La2MnAlO6 (P4/mmm), under an applied pressure of 8 GPa / DFT (PBEsol) / volume: 10.6 Å^3/atom
Ti3Ir3GeSi2 (P-6), biaxial ε_∥ = -1%, (0001) plane / DFT (PBEsol) / volume: 14.3 Å^3/atom
Nb5As4 (I4/m) / DFT (PBE) / volume: 18.9 Å^3/atom
Si (Ia-3) / GFN1-xTB (tight binding) / volume: 20.2 Å^3/atom; vs experimental value: volume = 18.26 Å³/atom (diffraction)
Cu2SnGeO6 (R3) / DFT (PBE) / volume: 11.0 Å^3/atom
CsCl-type CsAu, uniaxially strained by -1.2% along [001] / SevenNet-l3i5+D3(BJ) (machine-learned potential) / volume: 38.3 Å^3/atom; vs experimental value: unstrained CsAu (Pm-3m): volume = 38.71 Å³/atom (diffraction)
BaWO4 (I4_1/a), under an applied pressure of 6 GPa / r2SCAN+rVV10 / volume: 15.3 Å^3/atom
AlBN2 (P3m1) / SevenNet-0 (machine-learned potential) / volume: 8.2 Å^3/atom
Au2CuClBr2 (P3m1) / PBE+D3(BJ) / volume: 20.7 Å^3/atom
Pt2GeSi (Pmma), -2% biaxial strain in the (001) plane / PET-OMAD-S (machine-learned potential) / volume: 14.7 Å^3/atom
K2TaNbO6 (R3m) / DFT (PBE) / volume: 13.2 Å^3/atom
YLuO3 (P6_3/mmc), uniaxially strained by -3.6% along [0001] / DFT (PBEsol) / volume: 14.2 Å^3/atom
TaSbO5 (Pm), biaxial ε_∥ = -0.8%, (100) plane / SevenNet-0 (machine-learned potential) / volume: 14.0 Å^3/atom
Nb3Sn (Pm-3m) / PW91 / volume: 19.0 Å^3/atom; vs experimental value: Nb3Sn (Pm-3n): volume = 18.42 Å³/atom (diffraction)
HfZrN2 (P-3m1), P-3m1-ordered, unlike-pair fraction 12% / DFT (PBE) / volume: 11.9 Å^3/atom
CoNiGeSi (Pmm2) / PET-OMat-S (machine-learned potential) (remark: doubtful: it relaxed to a cell whose proportions differ from the given one's by over 8%) / volume: 12.3 Å^3/atom